Sn3ZrSSe7 (space group Cm)
functional: r2SCANh
calculated energy band gap: 0.68 eV

TiRhAuSn (space group F-43m)
functional: HISS
calculated energy band gap: 0.00 eV

monoclinic Lu$_2$NbVO$_8$ (space group #5)
functional: CAM-B3LYP
calculated energy band gap: 7.36 eV

tetragonal ZrTi$_2$N$_3$ (space group #139), under uniaxial strain of -2.25% in the [110] direction, other dimensions fixed
functional: DFT-HSE06
calculated energy band gap: 0.00 eV

wolframite-type GaTaO$_4$ (space group #13), (010)-plane biaxial strain: -2%
functional: LAK
calculated energy band gap: 4.43 eV
expt.: unstrained GaTaO4 (P2/c): band gap = 4.61 eV (powder, diffuse reflectance)

cubic Rb$_2$KRuF$_6$ (space group #225)
functional: WC
calculated energy band gap: 0.00 eV

orthorhombic O (space group #67)
functional: DFT (LDA)
calculated energy band gap: 0.91 eV

U3ReO12 (space group Im-3m), +2.25% biaxial strain in the (110) plane
functional: DFT-HSE06
remark: doubtful
calculated energy band gap: 0.81 eV

monoclinic Li$_2$RuO$_3$ (space group #12)
functional: SOGGA11
calculated energy band gap: 0.00 eV
expt.: Li2RuO3 (monoclinic dimerized honeycomb (valence bond crystal), P21/m): band gap = 0.11 eV (single crystal, 300 K, infrared reflectance with Tauc-Lorentz fit)

stannite Cu$_2$HgSnSe$_4$ (space group #121)
functional: DFT-r2SCAN
calculated energy band gap: 0.00 eV
expt.: band gap = 0.17 eV (tetragonal)

tetragonal Mg$_2$SnSiN$_4$ (space group #121)
functional: DD-PBE0
calculated energy band gap: 2.94 eV

Hf2S3Se (space group Fmm2), at 12 GPa
functional: optB86b-vdW
calculated energy band gap: 0.00 eV

tetragonal Ba$_2$Mg$_4$GaSn$_3$ (space group #115), under uniaxial strain of +1.5% in the [001] direction, other dimensions fixed
functional: optB88-vdW
calculated energy band gap: 0.00 eV

tetragonal CsRb$_2$MnO$_4$ (space group #121), external pressure of 0.5 GPa
functional: rMS-RPBEl
calculated energy band gap: 2.09 eV

orthorhombic InGa$_4$P$_4$Sb (space group #44)
functional: DFT-HSE06
calculated energy band gap: 0.89 eV

rhombohedral Rb$_2$KCu$_3$Sb$_2$ (space group #166)
functional: DFT-r2SCAN
calculated energy band gap: 1.49 eV